Calculated properties

According to HSE06, tetragonal Mg3ZnO4 [P4/mmm, tetragonal] (under 5 GPa pressure) has a calculated band gap of 4.66 eV.
At the LDA level, trigonal InB2N2P [P3m1, trigonal] shows a calculated band gap of 0.49 eV.
Experimentally, GaN (F-43m) has a band gap of 3.28 eV. At the PBEsol level, cubic GaN shows a calculated band gap of 1.73 eV.
According to MS2, orthorhombic YGa3N4 [Pmmm, orthorhombic] has a calculated band gap of 0.00 eV.
According to SCAN, hexagonal In2GaAlS6 [P-6m2, hexagonal] has a calculated band gap of 0.80 eV.
At the r²SCAN+rVV10 level, TaMoP2Cl2 [P-6m2] (at 2 GPa) shows a calculated band gap of 0.00 eV.
At the GFN1-xTB (tight binding) level, trigonal GeSi3 [P3m1, trigonal] (under biaxial strain of -2.4% in the (0001) plane) shows a calculated band gap of 0.28 eV.
In experiments on unstrained BN (P-6m2), the optical gap is 6.04 eV (deep-UV cryogenic micro-photoluminescence of the exciton). At the HSE06 level, BN [P-6m2] (+1% biaxial strain in the (0001) plane) shows a calculated band gap of 5.63 eV.
As measured, MgZnO2 (alloy, P63mc) has a band gap of 4.5 eV (film). According to PBE, rhombohedral MgZnO2 [R3m, rhombohedral] has a calculated band gap of 1.59 eV.
Experimentally, MnTe (NiAs type, P63/mmc) has an optical gap of 1.3 eV (approximate value). According to HSE06, cubic MnTe [Fm-3m, cubic] (ferromagnetic (111) planes stacked antiferromagnetically) has a calculated band gap of 0.88 eV.
At the optB86b-vdW level, CuZnO2 [P3m1] shows a calculated band gap of 0.00 eV.
Experiment gives BAs (cubic (zinc blende), F-43m) a band gap of 1.82 eV (single crystal, 300 K, UV-visible absorption). According to PW91, hexagonal BAs [P63/mmc, hexagonal] has a calculated band gap of 0.00 eV.
At the PBEsol level, an isolated sheet of Bi4S3Se3 shows a calculated band gap of 0.83 eV.
Experimentally, Ga2AlN3 (alloy, P63mc) has a band gap of 4.09 eV (film, photoluminescence peak). At the r²SCAN level, trigonal Ga2AlN3 [P-3m1, trigonal] (under 8 GPa pressure) shows a calculated band gap of 2.48 eV.
At the PBE level, tetragonal Pb2TiTaO6 [P4/mmm, tetragonal] (-1% uniaxial deformation along [100]) shows a calculated band gap of 0.00 eV.
At the LDA level, trigonal GaVC2 [P3m1, trigonal] (under biaxial strain of +1.2% in the (0001) plane) shows a calculated band gap of 0.00 eV.